Within GGA-PBEsol, La2Pt3AuSi4 (space group C2) is found to have an electronic density of states near the Fermi level (within about 0.4 eV) of 0.412 states/eV per atom.
2H-AlN was studied in GGA-PBEsol (remark: doubtful: it includes the strain energy of another functional's geometry), where its enthalpy of formation equals -1.4 eV/atom. Experiment gives it a formation enthalpy of -318 kJ/mol (hexagonal, 298 K).
A (11-20)-oriented surface of InGa4P3As2 (space group R3m) (t_film = 7.9 Å) was studied in GGA-PBE, where its ionisation energy equals 5.1 eV.
FeSb2 (space group Pnnm) was studied in GGA-PBEsol, where its average volume per atom equals 19 Å³ per atom. Measurements on it find a volume of 20.32 Å³/atom (diffraction).